{"compound": "tetragonal ScYSb", "space_group": "P4/nmm", "method": "r²SCAN+rVV10", "density of states N(E) averaged over approximately EF ± 0.2 eV [states/eV per atom]": 0.817}
{"compound": "orthorhombic Ga4Ti3", "space_group": "Immm", "system": "uniaxial strain ∥ [100]: +2%", "method": "r²SCAN", "lattice parameter a [Å]": 3.132, "b-axis length [Å]": 4.041, "c-axis length [Å]": 17.56, "density [g/cm3]": 6.312, "mean nearest-neighbor separation [Å]": 2.551, "smallest first-neighbour distance of gallium [Å]": 2.399}
{"compound": "triclinic C46H44N6S2", "space_group": "P-1", "method": "r²SCAN+D3(BJ)", "remark": "doubtful", "static dielectric constant κ": 5.9}
{"compound": "Na2H4InO4Br", "space_group": "P4/nmm", "method": "G0W0+BSE", "Eb (lowest direct exciton) [eV]": 1.196, "excitation energy of the lowest-lying bright excitonic state [eV]": 5.119, "BSE refractive index at 589 nm": 1.671}
{"compound": "orthorhombic CoV4", "space_group": "Fmmm", "system": "pressurized to 12 GPa", "method": "GGA-PBEsol", "bulk modulus K [GPa]": 258}
{"compound": "hexagonal pentatitanium trisilicide", "method": "r²SCAN", "atomic volume [Å³ per atom]": 15.4, "observed": "volume 15.57 Å³/atom (diffraction)"}
{"compound": "monoclinic AlRbP", "space_group": "C2/m", "method": "HSE06", "lattice parameter a [Å]": 10.69, "b-axis length [Å]": 3.956, "c-axis length [Å]": 8.459, "density [g/cm3]": 3.057, "mean nearest-neighbor separation [Å]": 2.693, "cell angle beta (conventional cell) [deg]": 119.4}
{"compound": "chalcopyrite copper gallium ditelluride", "space_group": "I-42d", "system": "uniaxial strain ∥ [100]: +1.5%", "method": "HSE06", "c-axis length [Å]": 11.97, "density [g/cm3]": 5.806, "mean nearest-neighbor separation [Å]": 2.612, "smallest first-neighbour distance of tellurium [Å]": 2.601, "longest Te–X distance (X = first-shell neighbor) [Å]": 2.646, "strain averaged over the two transverse directions [%]": -0.503, "observed": "unstrained CuGaTe2 (chalcopyrite, I-42d): a = 6.013, c = 11.93 Å (298 K), density 5.95 g/cm³ (298 K)"}